According to DFT-PBE, C10Co14Sr5 (#69) has a maximum site-projected spin moment of 0.000 μ_B. According to HSEsol, AgAlSe2 (#115) (+3% biaxial strain in the (001) plane, other dimensions held) has a theoretical band gap of 1.50 eV. As measured, unstrained AgAlSe2 (chalcopyrite, I-42d) has a band gap of 2.55 eV. According to HSE06+D3, SnS2 (P21/c) has a mean bond length between the Sn site and its 4 nearest neighbours of 2.403 Å. At the GW (G0W0@r²SCAN) level, Ag3KRb2Sb2 (#166) (+1% biaxial strain in the (10-10) plane) shows a theoretical lowest direct bandgap of 2.037 eV. According to PET-OMAD-S (machine-learned potential), C8MoSi5V2 (#160) has a heat of formation of 0.04 eV atom⁻¹. At the SevenNet-0 (machine-learned potential) level, SiC (Pnnm) shows a K_0 of 163 GPa. Experimentally, SiC (zinc-blende (B3, 3C), F-43m) has a bulk modulus of 221 GPa (powder, 300 K, in situ synchrotron XRD). At the DFT (r2SCAN) level, SrPtO3 (Cmcm) (remark: doubtful) shows an orientationally averaged effective hole mass (harmonic average) of 1.929 mₑ. At the DFT-PBEsol level, KSnTe2 (#140) shows a heat of formation of -0.54 eV atom⁻¹. At the DFT (r2SCAN) level, CrNi3 (Pmmm) (+1.5% biaxial strain in the (001) plane, other dimensions held) shows a mean density of states in a window of roughly ±0.2 eV centred on E_F of 1.108 states/eV per atom, a mean Fermi speed of 2.185 10⁵ m/s, a spin polarisation of the electronic states near the Fermi level of 13.43 %, a maximum site-projected spin moment of 2.560 μ_B, an elastic strain energy of 7.724 meV atom⁻¹ and a mean in-plane normal stress in the tension-positive convention of 6.126 GPa. According to DFT-PBEsol, GeO4Zr (#88) (+6.75% shear strain between [100] and [001]) has an elastic strain energy of 11.10 meV atom⁻¹ and a shear stress σ_s of 4.984 GPa. According to DFT (r2SCAN), Sr2Ca2PBiO (I4mm) (remark: doubtful) has an orientationally averaged effective hole mass (harmonic average) of 0.349 mₑ. At the DFT (r2SCAN) level, C2TiV2 (#71) shows a theoretical band gap of 0.00 eV.